DFT results

Compound & Symmetry & System & lab value & Theory & Average volume per atom [Å3/atom] \\
\hline
In3PAs2 & Imm2 & - & - & r2SCAN & 27.5 \\
α-anhydrous cadmium sulfate & - & - & volume 12.12 Å³/atom (diffraction) & r2SCAN+rVV10 & 12.0 \\
ordered W0.5Mo0.5 & Ama2 & +2.4% biaxial strain in the (010) plane & - & PBE & 16.5 \\
ordered Al1.5Ga0.5O3 & R3 & - & - & PET-OMAD-S+D3(BJ) (machine-learned potential) & 8.7 \\
cubic Rb3Bi & Fm-3m & +1.6% uniaxial strain along [110] & - & r2SCAN & 45.9 \\
ordered InP0.5Sb0.5 & Pmn21 & - & - & PET-MAD-S 1.6 (machine-learned potential) & 29.9 \\
GeAl2O4 & Fd-3m & - & - & PBEsol & 10.7 \\
ordered PdGe0.5Si0.5 & Pmn21 & -0.75% biaxial strain in the (001) plane & - & PBEsol & 15.1 \\